Calculated properties

| Compound | Symmetry | Functional | Result | measured |
|---|---|---|---|---|
| kusachiite (copper bismuth oxide) | - | r²SCAN | maximum sphere-projected spin moment 0.62 Bohr magnetons; energy of the most stable non-altermagnetic spin configuration with respect to the most stable altermagnetic one -0.3 meV per magnetic atom | ordered moment = 0.93 μB (for Cu, 1.5 K, neutron powder diffraction) |
| YAm$_{2}$O$_{6}$ | Immm | r²SCAN | interband ε$_{2}$ averaged over 800–2500 nm 8.2 | - |
| Mg$_{4}$ZnGa$_{2}$ | Cmcm | r²SCAN | unscreened Drude plasma frequency ħω_p 5.50 eV; unscreened plasma energy (minimum over polarisation directions) 5.10 eV; lowest bulk plasmon energy 12.57 eV; plasmonic FOM (−Re ε/Im ε) at 633 nm 0.88; solar absorptance at zero transmittance 21 %; daylight transmission at 10 nm thickness 13 % | - |
| Ca$_{3}$Au$_{4}$Zn$_{7}$ | C2/m | r²SCAN | electronic DOS at the Fermi energy 0.38 per eV per atom | - |
| La$_{4}$Co$_{2}$Cd$_{3}$ | P2/m | r²SCAN | principal component of the electric field gradient at the cobalt site 4.11 ×10²¹ V/m²; electric field gradient asymmetry η at the cobalt nucleus 0.09; magnitude of the Co quadrupole coupling constant 41.8 MHz; frequency of the uppermost Co NQR line 8.95 MHz | - |
| ScPdZn$_{2}$ | Fm-3m | r²SCAN | small-sphere absorption in water over the 400–700 nm range 25 μm²/μm³; small-sphere absorption in water over the 700–1350 nm range 6.7 μm²/μm³ | - |
| rubidium indium molybdate (RbInMo$_{2}$O$_{8}$) | Pnma | r2SCAN + SOC | E$_{g}$ (r2SCAN+SOC) 4.32 eV | - |
| AgHg$_{2}$PdF$_{8}$ | P2/m | r²SCAN | principal component of the electric field gradient at the silver site 9.57 ×10²¹ V/m²; electric field gradient asymmetry η at the silver nucleus 0.57 | - |
| NbZnGa | Amm2 | r²SCAN | CIE L* 79; colour parameter a* -3; b* 5; CIELAB chroma C* 6 | - |
| CuC$_{32}$N$_{8}$Cl$_{16}$ | C2/m | r2SCAN+rVV10 | electron m* (∥ c) 2.1 m_e | - |
| Na$_{2}$NpCl$_{5}$ | Cmcm | r2SCAN+U | magnetization 0.18 T | - |
| La$_{6}$RhIr$_{2}$Au | R3 | r²SCAN | electronic DOS at the Fermi energy 0.65 per eV per atom | - |
| C4H2N2NiO5S | P21 | r2SCAN+rVV10 | ΔH$_{f}$ -0.70 eV per atom | - |
| C$_{12}$H$_{14}$Cl$_{2}$O$_{5}$S | P-1 | r2SCAN+rVV10 | cell volume per atom 10.2 Å³/atom | - |
| BaPdScSe$_{3}$ | P2$_{1}$/m | r2SCAN+rVV10 | ρλ figure of merit along the worst transport axis 125 ×10⁻¹⁶ Ω m² | - |
| Cs$_{2}$WSCl$_{5}$ | I4mm | r2SCAN+U+rVV10 shifted to the HSE06 gap | calculated absorption onset relative to the band gap 0.52 eV; direct absorption edge (α = 10 μm⁻¹) 2.99 eV; 589 nm absorption coefficient due to k-conserving transitions 0.00 per μm; theoretical maximum power conversion efficiency of a 0.5 μm thick solar cell from direct absorption 9.6 % | - |